formula	symmetry	case	method	remark	result	experiment
BaSr2Sn3O9	P4/mmm	-1.5% biaxial strain in the (001) plane	PBEsol	-	volume 13.3 Å³ per atom	-
IrCo	R-3m	-1.5% biaxial strain in the (0001) plane	PW91	not the ground state	density of states within about 0.2 eV of the Fermi level 1.456 states/eV per atom; mean Fermi velocity 3.804 10⁵ m/s; spin polarisation near the Fermi level -3.01 %; largest spin moment on one atom 1.297 μB	-
TiMoS3	P2_1/m	(001) plane strained biaxially by -1.5%	PBEsol	-	density of states within about 0.2 eV of the Fermi level 0.326 states/eV per atom; energy relative to the unstrained cell 4.944 meV/atom; mean in-plane stress, positive in tension -3.186 GPa	-
Lu2PCl2Br	P2/m	fixed Sc2PCl2Br cell	HSE06	-	calculated band gap 1.96 eV	-
Mn3Ga	Pm-3m	-	PBEsol	-	calculated band gap 0.00 eV	Mn3Ga (tetragonal DO22, I4/mmm): band gap = 0 eV (a metal, no gap)
Mg4SeTe3	P3m1	(0001) plane strained biaxially by -1%	LDA	-	volume 30.3 Å³ per atom	-
BiSb3Se4Te2	Pm	-	PBE+D3(BJ)	-	shortest distance from Bi to its first shell of neighbours 2.898 Å; longest distance from Bi to its first shell of neighbours 3.178 Å	-
Y2Sc2GaN5	R3m	-	SevenNet-l3i5 (machine-learned potential)	-	bulk modulus 179 GPa	-
hcp cadmium metal	-	+1.5% uniaxial deformation along [11-20]	PBEsol	without LO-TO splitting	top optical phonon 118 cm⁻¹	-
SiGe7	Pmm2	-	GFN1-xTB (tight binding)	doubtful: so small a gap may close between the k-points	calculated band gap 0.09 eV	-
CsTaS3	P6_3mc	(0001) plane strained biaxially by +2%	r2SCAN	-	calculated band gap 0.71 eV	-
germanium monotelluride (GeTe)	F-43m	-	PET-MAD-S 1.6 (machine-learned potential)	-	volume 37.9 Å³ per atom	GeTe (Fm-3m): volume = 27.16 Å³/atom (diffraction)
cubic LiWO3	Pm-3m	-	PBEsol	-	density of states within about 0.2 eV of the Fermi level 0.197 states/eV per atom	-
orthorhombic dicobalt phosphide	-	+2.4% (100) biaxial strain, out-of-plane dimension fixed	PBEsol	-	energy relative to the unstrained cell 20.99 meV/atom; mean in-plane stress, positive in tension 13.00 GPa	-
CoNi4Si10	I4/mmm	(001) plane strained biaxially by +1%	r2SCAN+rVV10	-	density of states within about 0.4 eV of the Fermi level 0.193 states/eV per atom; energy relative to the unstrained cell 1.473 meV/atom; mean in-plane stress, positive in tension 2.114 GPa	-
rock-salt cesium hydride	Fm-3m	-	r2SCAN	-	density 3.417 g/cm³; mean distance to the nearest neighbour 3.193 Å; lattice constant a 6.385 Å; mean distance from the H site to its 6 nearest neighbours 3.193 Å	density = 3.42 g/cm³ (rock salt, direct determination), a = 6.38 Å (NaCl type (B1))
Ca3Zn4As4	Immm	P = 2.5 GPa	PBEsol	-	calculated band gap 0.00 eV	-
HfZrO4	Pc	-	HSE03	-	calculated smallest direct gap 5.678 eV	-
MgCoSn2H6	Amm2	-	r2SCAN	-	density of states within about 0.2 eV of the Fermi level 0.222 states/eV per atom	-
SnSi4C5	P3m1	+4.5% strain along [11-20], no Poisson relaxation	PBEsol	-	mean distance to the nearest neighbour 1.914 Å; shortest distance from C to its first shell of neighbours 1.857 Å; longest distance from C to its first shell of neighbours 2.077 Å	-
ScGe2TaO6	Fm-3m	P = 4 GPa	PW91	-	volume 12.7 Å³ per atom	-
RbNaH2O2	Pm	-2% uniaxial deformation along [001]	PBEsol	-	longest distance from Rb to its first shell of neighbours 3.400 Å; mean transverse strain 0.200 %	-
GeGa2Te4	R3m	(0001) plane strained biaxially by +0.8%	rev-vdW-DF2	-	energy relative to the unstrained cell 0.962 meV/atom; mean in-plane stress, positive in tension 0.692 GPa	-
TiPt2Se6	P-3m1	-1.2% uniaxial deformation along [1-100]	PBE+D3(BJ)	-	calculated band gap 0.00 eV	-
LiSi2N3	Cmc2_1	-	PBE+D3(BJ)	-	calculated band gap 5.18 eV	optical gap = 6.4 eV (the energy of exciton creation, at an unstated temperature, by diffuse reflectance)
hafnium mononitride (HfN)	P6_3/mmc	-0.8% uniaxial deformation along [0001]	PBE	-	lowest optical phonon at the zone centre (negative if imaginary) 137.2 cm⁻¹	-
CdHgZn2S4	P3m1	ordering with P3m1 symmetry, 40% of pairs unlike	HSE06@PBE	-	calculated band gap 1.72 eV	-
TiSnO4	Pmma	-	PBE	-	density 2.355 g/cm³; mean distance to the nearest neighbour 1.850 Å; lattice constant a 6.094 Å; lattice constant b 6.119 Å; lattice constant c 8.718 Å; mean distance from the Sn site to its 4 nearest neighbours 1.934 Å	-
Ba4Zr3SnO12	P4/mmm	-	rigid-ion Morse (force field)	-	bulk modulus 174 GPa	-
Cu2WS4	P-42m	-1.5% biaxial strain in the (001) plane	PBE+D3(BJ)	-	strain normal to the (001) plane 0.898 %	-
CdZn5S5Se	P3m1	+2% (11-20) biaxial strain, out-of-plane dimension fixed	HSE06@PBE	-	calculated band gap 1.98 eV	-
Sn2GeSe3	P-3m1	-	PBE	-	volume 26.3 Å³ per atom	-